Calculated properties

HSE06+D3(BJ) predicts that the (10-10) surface of wurtzite InAs [P63mc] (3.7 Å film) has a calculated energy band gap of 2.09 eV. In the lab, InAs (wurtzite, P63mc) shows a band gap of 0.48 eV (nanostructure, 10 K, polarized photocurrent spectroscopy).